First-principles data

Q: What does RPBE give for GaCsF4 [I-4m2, no. 119]?
A: The mean atomic volume is 24.8 Å³/atom.

Task: estimate the PET-OMat-S (machine-learned potential) result for SnZnHgS4 [I-4, no. 82] (-1.5% axial strain in the [110] direction).
Answer: mean atomic volume 25.3 Å³/atom

Q: What does PET-OMat-S (machine-learned potential) give for LaBi2AlO6 [R3]?
A: The mean atomic volume is 14.8 Å³/atom.

Q: What does r2SCAN give for cubic perovskite BaMoO3 [Pm-3m] (at 5 GPa)?
A: The mean atomic volume is 12.9 Å³/atom.

Task: estimate the PET-MAD-S 1.6 (machine-learned potential) result for NbTaCN [Cm, no. 8] (-2.4% axial strain in the [100] direction).
Answer: mean atomic volume 11.1 Å³/atom

Task: estimate the PBE result for Na2BiSbO4 [C2] (C2 order with 100% unlike pairs).
Answer: mean atomic volume 16.1 Å³/atom

Q: What does PBEsol give for Fe2CoPt [P-6m2]?
A: The mean atomic volume is 12.3 Å³/atom.

Experiment gives Te (P3221) a volume of 33.77 Å³/atom (diffraction).
Task: estimate the MACE-MPA-0 (machine-learned potential) result for tellurium [Pmma, no. 51] (remark: doubtful).
Answer: mean atomic volume 32.6 Å³/atom

Task: estimate the PBE result for VCu3Se2S2 [Cmm2, no. 35] ((010) in-plane biaxial strain of -2.4%).
Answer: mean atomic volume 20.6 Å³/atom

Task: estimate the PBE result for V2NbTaO10 [Amm2, no. 38] ((001) in-plane biaxial strain of +3%).
Answer: mean atomic volume 16.6 Å³/atom

Q: What does SevenNet-0 (machine-learned potential) give for PdPtNi2 [C2/m, no. 12] ((001) in-plane biaxial strain of -1%)?
A: The mean atomic volume is 13.4 Å³/atom.

Task: estimate the r2SCAN result for Zr3Ge3N8 [P-6].
Answer: mean atomic volume 14.8 Å³/atom